Calculated properties

[PET-OMat-S (machine-learned potential)] Nb3Pd2 in I4/mmm, (001) in-plane biaxial strain of -1.5%: average volume per atom = 16.6 Å³ per atom
[PBEsol] HfNbCGa in P6_3mc: average volume per atom = 14.9 Å³ per atom
[HISS] V3B4 in Immm, +1% uniaxial strain along [100]: average volume per atom = 8.2 Å³ per atom [measured: unstrained V3B4 (Immm): volume = 8.62 Å³/atom (295 K, diffraction)]
[OFR2] Fr2Na3Cl5 in C2/m: average volume per atom = 29.6 Å³ per atom
[r2SCAN+rVV10] Ra2YMoO6 in Fm-3m, +0.75% biaxial strain in the (001) plane: average volume per atom = 15.2 Å³ per atom
[GFN1-xTB (tight binding)] rocksalt indium mononitride, uniaxially strained by +0.5% along [111]: average volume per atom = 14.4 Å³ per atom [measured: unstrained InN (P63mc): volume = 15.39 Å³/atom (diffraction)]
[r²SCAN] Ti6HfNb2In3 in Cmmm: average volume per atom = 18.7 Å³ per atom
[r²SCAN] K3BAsP in Cc: average volume per atom = 30.0 Å³ per atom